C₆N₄ [P2₁/c, no. 14], P = 6 GPa by rev-vdW-DF2 → atomic volume 11.7 Å^3/atom
CsBiSSe [R3m], +0.8% biaxial strain in the (0001) plane by r²SCAN+SOC → atomic volume 33.0 Å^3/atom
2H-TaS₂ by rVV10 → atomic volume 19.8 Å^3/atom; vs lab value: volume 19.18 Å³/atom (diffraction)
Zn₃Al₃Si₂TaO₁₄ [P321, no. 150] by hybrid DFT (HSE06) → atomic volume 10.7 Å^3/atom
FeNbO₃ [R-3c, no. 167] by PET-OMat-S (machine-learned potential) → atomic volume 12.0 Å^3/atom
Fe₅B₂ [Cmmm, no. 65] by rVV10 → atomic volume 9.7 Å^3/atom
Pd₉Ni₂Au [P4/mmm, no. 123], P = 12 GPa by EAM (force field) → atomic volume 13.6 Å^3/atom
GeO₂ [C2/m, no. 12], +1% [001] uniaxial strain by DFT (r2SCAN) → atomic volume 21.6 Å^3/atom; vs lab value: unstrained GeO2 (P42/mnm): volume 9.22 Å³/atom (diffraction)
AgF₂H [R-3m, no. 166], P = 4 GPa by WC → atomic volume 11.0 Å^3/atom
NaBaTiBiO₆ [F-43m, no. 216] by DFT-PBEsol → atomic volume 13.2 Å^3/atom
C14H4S12 [P-1], at 6 GPa by rVV10 → atomic volume 12.5 Å^3/atom; vs lab value: C14H4S12 (P-1) at ambient pressure: volume 15.67 Å³/atom (292 K, diffraction)
Ni₂Co₃In₃ [P-62m, no. 189] by DFT-PBEsol → atomic volume 14.6 Å^3/atom
FeCo₄Ni [P6/mmm, no. 191] by DFT-PBEsol → atomic volume 10.7 Å^3/atom
Mn3Co4Al [Cmmm], Cmmm order with 33% unlike pairs by PET-OMat-S (machine-learned potential) → atomic volume 11.5 Å^3/atom
Bi₉Se₄S₂ [P-1, no. 2] by DFT-PBEsol → atomic volume 28.4 Å^3/atom
KIrS₂ [R-3m, no. 166] by DFT (LDA) → atomic volume 19.0 Å^3/atom